Mo2Se3Te in P3m1, +2.4% biaxial strain in the (0001) plane, other dimensions held / PBE+D2 / computed minimum direct band gap 0.871 eV; vs experiment: Mo2Se3Te (alloy, P63/mmc): optical gap = 1.42 eV (1 layer, photoluminescence peak)
Pt4GeSi in C2/m / GGA-PBEsol / smallest first-neighbour distance of silicon 2.443 angstrom / distance from silicon to the furthest atom in its first coordination sphere 2.504 angstrom
YSc2N3 in P-3m1 / MACE-MPA-0+D3(BJ) (machine-learned potential) / bulk modulus K 189 GPa
HfZrN2 in P-6m2 / PET-OMat-S (machine-learned potential) / volume 11.9 Å³ per atom
Ge3SiO8 in P2/m, +0.8% uniaxial strain along [001] / GGA-PBE / computed electronic band gap 1.84 eV
La2TiGaO6 in P4/mmm, at 5 GPa / GGA-PBEsol / computed electronic band gap 0.00 eV
NbSbBr in P-6m2 / LDA / average DOS within approximately ±0.2 eV of the Fermi level 0.692 states/eV per atom
PbFe2TiO6 in R3 / CHGNet 0.3.0 (machine-learned potential) / bulk modulus K 135 GPa
β-InGaO3 / GGA-PBEsol / smallest first-neighbour distance of indium 2.109 angstrom / distance from indium to the furthest atom in its first coordination sphere 2.245 angstrom
GdYO3 in P3m1 / GGA-PBE / largest atomic spin magnetic moment 6.769 μB
TiNbCo6 in P4/mmm, -2% uniaxial strain along [001] / GGA-PBEsol / ⟨ε⊥⟩ 0.721 %
CsCl-type CuZr, +0.8% uniaxial strain along [110] / r²SCAN / average DOS within approximately ±0.2 eV of the Fermi level 1.340 states/eV per atom / mean carrier speed at the Fermi energy 3.038 10⁵ m/s / largest atomic spin magnetic moment 0.001 μB
MgCuSn in F-43m / PBE+D3(BJ) / average DOS within approximately ±0.2 eV of the Fermi level 0.323 states/eV per atom / mean carrier speed at the Fermi energy 10.66 10⁵ m/s / Hill shear modulus 42.75 GPa / Young's modulus (Voigt–Reuss–Hill average) 105.9 GPa / elastic stiffness c11 117.2 GPa / elastic stiffness c12 42.64 GPa
Mg7FeGe4O16 in P-1 / PBE+U / volume 11.3 Å³ per atom
GaAl5As6 in Cm, +2% uniaxial strain along [100], other dimensions held / LDA / computed electronic band gap 0.95 eV
Ga3Al3P5Sb in P3m1 / optB88-vdW / volume 22.2 Å³ per atom
HgZn5Se6 in Pm, +2% biaxial strain in the (001) plane, other dimensions held / Stillinger-Weber (force field) / elastic strain energy 9.211 meV/atom / mean in-plane normal stress in the tension-positive convention 3.045 GPa
Zr2GeSiO8 in P-4m2, +3% biaxial strain in the (100) plane / rigid-ion Morse (force field) / volume 26.0 Å³ per atom
VGe2As, 2D slab, -0.5% biaxial strain in its plane / GGA-PBE / average DOS within approximately ±0.2 eV of the Fermi level 0.430 states/eV per atom / elastic strain energy 0.298 meV/atom / average in-plane stress σ2D (+ tensile, − compressive) -0.273 N/m
PtNi3Ge4 in R3 / r²SCAN (remark: doubtful: it includes the strain energy of another functional's geometry) / formation energy from the elements -0.09 eV per atom
rutile tin(IV) oxide, +1% biaxial strain in the (110) plane / r2SCAN+SOC / volume 12.3 Å³ per atom; vs experiment: unstrained SnO2 (P42/mnm): volume = 11.92 Å³/atom (diffraction)
GeSi7 in Amm2, at 1.5 GPa / LDA / volume 19.5 Å³ per atom
yttrium orthoniobate (YNbO4) in P2/c, +2.4% biaxial strain in the (001) plane, other dimensions held / GGA-PBEsol / computed minimum direct band gap 3.715 eV; vs experiment: YNbO4 (C2/c): optical gap = 4.4 eV (at an unstated temperature, from Tauc plots of transmittance, on a single crystal)
CoAgGe2 in Pmn2_1 / GGA-PBEsol / distance from silver to the furthest atom in its first coordination sphere 2.850 angstrom